| Formula | Space group | System | Functional | Remark | Result | measured |
|---|---|---|---|---|---|---|
| LaHI2 | P63/mmc, #194 | - | rVV10 | - | unit-cell edge length a 4.245 Å; unit-cell parameter c 15.46 Å; theoretical density 5.419 g/cm³; mean nearest-neighbor separation 2.876 Å | - |
| NbW | Cmmm, #65 | at p = 10 GPa | r2SCAN | - | unit-cell edge length a 3.177 Å; b-axis lattice constant 4.499 Å; unit-cell parameter c 4.513 Å; theoretical density 14.25 g/cm³; mean nearest-neighbor separation 2.754 Å; shortest Nb nearest-neighbour distance 2.754 Å | - |
| β-MoB2 | R-3m | at 10 GPa | r2SCAN | - | unit-cell edge length a 2.979 Å; unit-cell parameter c 20.71 Å; theoretical density 7.357 g/cm³; mean nearest-neighbor separation 1.915 Å; shortest B nearest-neighbour distance 1.721 Å; longest B–neighbour distance in the first coordination sphere 1.829 Å | MoB2 (R-3m) at ambient pressure: a = 3.015, c = 20.971 Å; MoB2 (rhomb, R-3m) at ambient pressure: density = 7.12 g/cm³ |
| L12 FePd3 | Pm-3m | - | r2SCAN | - | unit-cell edge length a 3.860 Å; theoretical density 10.83 g/cm³; mean nearest-neighbor separation 2.729 Å | a = 3.853 Å (AuCu3 type, partially ordered, 9% Pd on Fe sites, X-ray powder diffraction) |
| HfRhNiCu | Pmmm | - | r2SCAN | - | unit-cell edge length a 3.596 Å; b-axis lattice constant 3.886 Å; unit-cell parameter c 3.952 Å; theoretical density 12.14 g/cm³; mean nearest-neighbor separation 2.647 Å; shortest Cu nearest-neighbour distance 2.647 Å | - |
| Ga3AlP2As2 | P3m1, #156 | - | r2SCAN | - | unit-cell edge length a 3.922 Å; unit-cell parameter c 12.93 Å; theoretical density 4.318 g/cm³; mean nearest-neighbor separation 2.390 Å | - |
| Be3HgTe4 | P-43m, #215 | - | r2SCAN | - | unit-cell edge length a 5.895 Å; theoretical density 5.982 g/cm³; mean nearest-neighbor separation 2.526 Å; shortest Hg nearest-neighbour distance 2.748 Å; longest Hg–neighbour distance in the first coordination sphere 2.748 Å | - |
| Ba2MgCd3Ge4 | C222, #21 | +0.5% biaxial strain parallel to (001) | r2SCAN | - | unit-cell edge length a 6.670 Å; b-axis lattice constant 11.36 Å; unit-cell parameter c 6.618 Å; theoretical density 6.136 g/cm³; mean nearest-neighbor separation 2.867 Å; shortest Mg nearest-neighbour distance 2.771 Å | - |
| Mg4TaNbN6 | Cm, #8 | - | r2SCAN | - | unit-cell edge length a 5.953 Å; b-axis lattice constant 10.13 Å; unit-cell parameter c 5.241 Å; theoretical density 4.785 g/cm³; mean nearest-neighbor separation 1.975 Å; β (conventional cell) 90.02 degrees | - |
| As4S3O | P1 | -3% biaxial strain in the (001) plane | r²SCAN+D3(BJ) | - | unit-cell edge length a 5.336 Å; b-axis lattice constant 5.354 Å; unit-cell parameter c 6.718 Å; theoretical density 3.981 g/cm³; mean nearest-neighbor separation 2.091 Å; shortest S nearest-neighbour distance 2.227 Å | - |
| GaAlB2Sb4 | Cm, #8 | - | r2SCAN | - | unit-cell edge length a 13.27 Å; b-axis lattice constant 3.999 Å; unit-cell parameter c 7.092 Å; theoretical density 5.413 g/cm³; mean nearest-neighbor separation 2.383 Å; β (conventional cell) 99.37 degrees | - |
| InAl3P2As2 | R3m, #160 | at p = 2 GPa | r2SCAN | - | unit-cell edge length a 3.986 Å; unit-cell parameter c 39.06 Å; theoretical density 3.776 g/cm³; mean nearest-neighbor separation 2.396 Å; shortest In nearest-neighbour distance 2.488 Å; longest In–neighbour distance in the first coordination sphere 2.609 Å | - |
| NiCu4 | I4/m, #87 | +2.4% biaxial strain parallel to (001) | r2SCAN | - | unit-cell edge length a 5.738 Å; unit-cell parameter c 3.437 Å; theoretical density 9.181 g/cm³; mean nearest-neighbor separation 2.490 Å; shortest Cu nearest-neighbour distance 2.489 Å; longest Cu–neighbour distance in the first coordination sphere 2.585 Å | - |
| NbCu | P2/m, #10 | - | r2SCAN | - | unit-cell edge length a 4.833 Å; b-axis lattice constant 2.719 Å; unit-cell parameter c 6.920 Å; theoretical density 8.783 g/cm³; mean nearest-neighbor separation 2.706 Å; β (conventional cell) 102.7 degrees | - |
| AlBP2 | P-4m2 | +1% biaxial strain in the (001) plane | r2SCAN | - | unit-cell edge length a 3.522 Å; unit-cell parameter c 5.180 Å; theoretical density 2.578 g/cm³; mean nearest-neighbor separation 2.131 Å; shortest B nearest-neighbour distance 2.069 Å; longest B–neighbour distance in the first coordination sphere 2.069 Å | - |
| CdAgBi | P63mc, #186 | - | r2SCAN | - | unit-cell edge length a 4.599 Å; unit-cell parameter c 8.379 Å; theoretical density 9.290 g/cm³; mean nearest-neighbor separation 2.900 Å | - |
| Sc2GaP | Cmcm | -0.5% biaxial strain in the (001) plane | r2SCAN | - | unit-cell edge length a 3.838 Å; b-axis lattice constant 20.93 Å; unit-cell parameter c 3.853 Å; theoretical density 4.091 g/cm³; mean nearest-neighbor separation 2.545 Å; shortest Ga nearest-neighbour distance 2.524 Å | - |
| Ga2AlNP2 | Imm2, #44 | at p = 8 GPa | r2SCAN | - | unit-cell edge length a 3.554 Å; b-axis lattice constant 3.600 Å; unit-cell parameter c 14.69 Å; theoretical density 4.285 g/cm³; mean nearest-neighbor separation 2.119 Å; shortest P nearest-neighbour distance 2.251 Å | - |
| MnWO4 | P-1 | - | r2SCAN | not the ground state; doubtful: two programs disagree under PBEsol | unit-cell edge length a 4.787 Å | - |
| MgCdPt2In2 | P-4m2 | -1% biaxial strain in the (001) plane | r2SCAN | - | unit-cell edge length a 4.458 Å; unit-cell parameter c 6.403 Å; theoretical density 9.871 g/cm³; mean nearest-neighbor separation 2.737 Å; shortest Cd nearest-neighbour distance 2.767 Å; longest Cd–neighbour distance in the first coordination sphere 2.767 Å | - |
| IrSnTe4 | C2/m, #12 | under uniaxial strain of +4.5% in the [001] direction | r2SCAN | - | unit-cell edge length a 13.18 Å; b-axis lattice constant 4.048 Å; unit-cell parameter c 7.562 Å; theoretical density 7.831 g/cm³; mean nearest-neighbor separation 2.740 Å; shortest Sn nearest-neighbour distance 2.993 Å | - |
| InGaBAlP4 | Pm | -1.2% uniaxial strain along [001] | HSE06 | - | unit-cell edge length a 6.551 Å; b-axis lattice constant 3.774 Å; unit-cell parameter c 6.564 Å; theoretical density 3.759 g/cm³; mean nearest-neighbor separation 2.197 Å; shortest P nearest-neighbour distance 1.997 Å | - |
| A15 V3Au | - | - | r2SCAN | - | unit-cell edge length a 4.840 Å; theoretical density 10.25 g/cm³; mean nearest-neighbor separation 2.491 Å; shortest V nearest-neighbour distance 2.420 Å; longest V–neighbour distance in the first coordination sphere 2.964 Å | a = 4.88 Å (A15) |
| Sn4SiGe5 | Cm | - | r2SCAN | - | unit-cell edge length a 21.96 Å; b-axis lattice constant 4.247 Å; unit-cell parameter c 6.029 Å; theoretical density 5.312 g/cm³; mean nearest-neighbor separation 2.527 Å; β (conventional cell) 105.7 degrees | - |
| zinc silicate | I-42d, #122 | - | r2SCAN | - | unit-cell edge length a 7.012 Å; unit-cell parameter c 6.442 Å; theoretical density 4.673 g/cm³; mean nearest-neighbor separation 1.730 Å; shortest Si nearest-neighbour distance 1.637 Å; longest Si–neighbour distance in the first coordination sphere 1.637 Å | a = 7.007, c = 6.464 Å (diffraction structure refinement); Zn2SiO4 (willemite, R-3): density = 4 g/cm³ |
| CoNi3Si8 | Pm-3m, #221 | - | r2SCAN | - | unit-cell edge length a 5.351 Å; theoretical density 4.981 g/cm³; mean nearest-neighbor separation 2.305 Å; shortest Si nearest-neighbour distance 2.300 Å; longest Si–neighbour distance in the first coordination sphere 2.323 Å | - |
| LaTiPt2Zn | I-4m2, #119 | - | r2SCAN | - | unit-cell edge length a 4.070 Å; unit-cell parameter c 11.98 Å; theoretical density 10.75 g/cm³; mean nearest-neighbor separation 2.718 Å; shortest La nearest-neighbour distance 3.190 Å; longest La–neighbour distance in the first coordination sphere 3.190 Å | - |
| AgAlS2 | P-4m2 | at 1.5 GPa | r2SCAN | - | unit-cell edge length a 3.702 Å; unit-cell parameter c 6.060 Å; theoretical density 3.978 g/cm³; mean nearest-neighbor separation 2.330 Å; shortest S nearest-neighbour distance 2.261 Å; longest S–neighbour distance in the first coordination sphere 2.535 Å | AgAlS2 (chalcopyrite, I-42d) at ambient pressure: density = 3.94 g/cm³ |
| W8NbMo | P-1 | - | r2SCAN | - | unit-cell edge length a 5.272 Å; b-axis lattice constant 5.273 Å; unit-cell parameter c 6.350 Å; theoretical density 17.17 g/cm³; mean nearest-neighbor separation 2.739 Å; shortest Nb nearest-neighbour distance 2.761 Å | - |
| Hf3SSe2Te3 | P3m1 | -3% biaxial strain in the (0001) plane | r²SCAN+D3(BJ) | - | unit-cell edge length a 3.714 Å; unit-cell parameter c 19.69 Å; theoretical density 7.824 g/cm³; mean nearest-neighbor separation 2.712 Å; shortest Te nearest-neighbour distance 2.837 Å; longest Te–neighbour distance in the first coordination sphere 2.870 Å | - |
| TiPtSTe3 | Pm, #6 | - | r²SCAN+D3(BJ) | - | unit-cell edge length a 6.293 Å; b-axis lattice constant 3.773 Å; unit-cell parameter c 6.314 Å; theoretical density 7.306 g/cm³; mean nearest-neighbor separation 2.544 Å; β (conventional cell) 94.30 degrees | - |
| KRbLaYTe4 | P2/m | - | HSE06 | - | unit-cell edge length a 7.986 Å; b-axis lattice constant 4.611 Å; unit-cell parameter c 8.803 Å; theoretical density 4.638 g/cm³; mean nearest-neighbor separation 3.263 Å; β (conventional cell) 107.6 degrees | - |